Simulation summary

NaScSTe in R3m, rhombohedral by PET-OMAD-S (machine-learned potential) -> atomic volume 23.5 Å³ per atom
CsCl-type cesium iodide, (110)-oriented surface, 15.9 Å film by r²SCAN -> calculated energy gap 4.21 eV; vs measured: bulk CsI (Pm-3m): band gap 6.4 eV
ZrTiN2 in R-3m, rhombohedral, vanadium substituting for Ti, 1 in 7 by GGA-PBEsol -> density of states N(E) averaged over approximately EF ± 0.4 eV 0.415 states/eV per atom
zincblende niobium nitride, (110)-oriented surface, 11.8 Å film by LDA (remark: doubtful: it includes the strain energy of another functional's geometry) -> surface energy σ 1.22 J m-2
2H-tungsten disulfide in P63/mmc, hexagonal, ultrathin sheet, 5 layers by HSE06@PBE -> conduction band minimum below the vacuum level 3.70 eV; vs measured: WS2 (R3m): electron affinity 3.62 eV (film, 1 layer, inverse photoemission with UPS)
Ba2CaHfZr2O9 in Amm2, orthorhombic by r²SCAN (remark: doubtful: it includes the strain energy of another functional's geometry) -> mixing enthalpy with respect to Amm2 Ba2CaHf3O9 and Amm2 Ba2CaZr3O9 -0.31 meV atom⁻¹
K5Cl4I in C2/m, monoclinic by r²SCAN -> lattice parameter a 7.894 Å, b lattice parameter 4.557 Å, c 18.82 Å
Fe2SSe in P4mm, tetragonal, ultrathin sheet, 4 layers by rev-vdW-DF2 (remark: doubtful) -> workfunction 5.00 eV